First-principles data

| crystal | space group | system | experiment | theory | remark | result |
|---|---|---|---|---|---|---|
| cubic iron (Fe) | Fm$\bar{3}$m | (111) face, 5.9 Å film | - | optB86b-vdW+SOC | doubtful | maximum spin magnetic moment on a single atom 1.166 μ_B |
| VIr7 | Fm-3m | neutral Ir vacancy (next to 10 Ir and 2 V), 32-atom cell, Ir-rich | - | OFR2 | doubtful: it includes the strain energy of another functional's geometry | formation energy E$_{f}$ 2.50 eV |
| ilmenite cadmium metastannate | - | - | band gap 3.07 eV (ilmenite) | GW (G0W0@HSE06) | - | calculated largest gap near E$_{F}$ 2.968 eV; calculated energy gap between occupied and unoccupied states 2.968 eV |
| triclinic MgBeSi$_{2}$AsP$_{3}$ | P1 | - | - | PBEsol | - | compression modulus 82 GPa |
| rhombohedral Ti$_{3}$Nb$_{3}$Pt$_{2}$ | R32 | - | - | r²SCAN | - | theoretical density 10.21 g/cm³; mean nearest-neighbour distance 2.617 Å; unit-cell parameter a 7.197 Å; cell parameter along the c axis 8.838 Å; average distance from Ti to its 14 nearest neighbors 2.955 Å |
| (110)-oriented tetragonal Pt$_{3}$Ni$_{2}$Au surface | P4/mmm | 5.8 Å film | - | LDA | - | total magnetic moment per atom 0.35 μB/atom |
| rhombohedral zinc selenide (ZnSe) | R3m | (11$\bar{2}$0) face, 8.0 Å film | bulk ZnSe (F-43m): band gap 2.58 eV (298 K) | HSE06 | - | calculated minimum direct band gap 3.171 eV |
| PdTl2F6 | Fm-3m | (110) surface, 9.0 Å film | - | HSE03 | doubtful: it includes the strain energy of another functional's geometry | surface energy 0.11 J/m2 |
| (100)-oriented orthorhombic BaInSb surface | Pnma | 8.2 Å film | - | r²SCAN+D3(BJ)-ATM | - | surface energy 0.77 J/m2 |
| (11$\bar{2}$0)-oriented NiAs-type IrSb surface | - | 10.0 Å film | - | HSE06 | doubtful: it includes the strain energy of another functional's geometry | surface energy 1.24 J/m2 |
| tetragonal Sc$_{3}$Ru$_{2}$Pt | P4/mmm | - | - | r²SCAN+SOC | - | calculated E$_{gap}$ 0.00 eV |
| monoclinic K$_{2}$YSbSe$_{4}$ | P2/m | I$_{\mathrm{Se}}$ defect (next to 1 Sb and 2 Y), 1 in 16 | - | LAK | doubtful: it includes the strain energy of another functional's geometry | substitutional energy 1.01 eV |
| orthorhombic Mn$_{2}$FePtNi$_{4}$ | Cmmm | - | - | r²SCAN | - | compression modulus 185 GPa |
| orthorhombic Mo$_{2}$SSe$_{3}$ | Pmm2 | Cr$_{\mathrm{Mo}}$ defect (site 3 of 4), 1 in 8 | - | HSE06 | - | calculated largest gap near E$_{F}$ 0.865 eV; calculated energy gap between occupied and unoccupied states 0.865 eV |
| monoclinic ZrNi$_{2}$Al$_{5}$ | C2/m | Sc$_{\mathrm{Zr}}$ defect, 1 in 4 | - | vdW-DF | doubtful: it includes the strain energy of another functional's geometry | substitutional energy 0.24 eV |
| hexagonal lanthanum indate (LaInO$_{3}$) | P6$_{3}$/mmc | - | LaInO3 (Pnma): volume 13.97 Å³/atom (295 K, diffraction) | PBEsol | - | cell volume per atom 15.5 Å^3/atom |
| hexagonal LaIr$_{2}$Al$_{3}$ | P6/mmm | - | - | TPSS | - | density of states within about 0.4 eV of the Fermi energy 0.589 states/eV per atom |
| Cd4Hg2S5Te | C222 | neutral Cd vacancy, 24-atom cell, from the pure elements | - | PET-OMat-S+D3(BJ) (machine-learned potential) | - | formation energy E$_{f}$ 3.17 eV |
| Ti4Ag3AuZn8 | I4/mmm | - | - | MACE-MPA-0 (machine-learned potential) | - | enthalpy of formation -0.09 eV per atom |
| cubic MgMoFe$_{4}$ | F$\bar{4}$3m | W$_{\mathrm{Mo}}$ defect, 1 in 4 | - | r²SCAN | doubtful | unit-cell parameter a 6.816 Å; average distance from the dopant site to its 16 nearest neighbors 2.851 Å; volume change per atom -0.383 % |
| (100)-oriented tetragonal MgRu$_{2}$Sn$_{2}$ surface | P4/mbm | 7.4 Å film | - | PBEsol | - | workfunction 4.52 eV |
| chalcopyrite copper aluminum disulfide | - | - | band gap 3.5 eV (chalcopyrite, direct) | DD-r²SCANH | - | calculated largest gap near E$_{F}$ 3.476 eV; calculated energy gap between occupied and unoccupied states 3.476 eV |
| (11$\bar{2}$0)-oriented trigonal Mo$_{2}$Ru$_{3}$Ni surface | P3m1 | 8.1 Å film | - | r²SCAN | - | mean nearest-neighbour distance 2.526 Å; film thickness (nucleus to nucleus) 6.708 Å; minimum distance between any two atoms 2.357 Å |
| (010)-oriented monoclinic PtGeSb surface | P2$_{1}$/c | 12.9 Å film | - | SG4 | - | workfunction 4.53 eV |